Simulation summary

AuSbSeTe (P3m1), in the AgSbSeTe lattice / SevenNet-l3i5 (machine-learned potential) (remark: without LO-TO splitting) / top zone-centre optical mode 137 cm⁻¹
Fe₂CoPd₃Ni₂ (Pmmm) / DFT (LDA) / cell volume per atom 12.0 Å³ per atom
ilmenite-type NaBiO₃ / DFT-PBEsol / cell volume per atom 14.5 Å³ per atom [measured: volume 14.31 Å³/atom (diffraction)]
ordered CdS₀.₄Se₀.₄Te₀.₂ (Imm2) / DFT-PBEsol / formation energy -0.53 eV atom⁻¹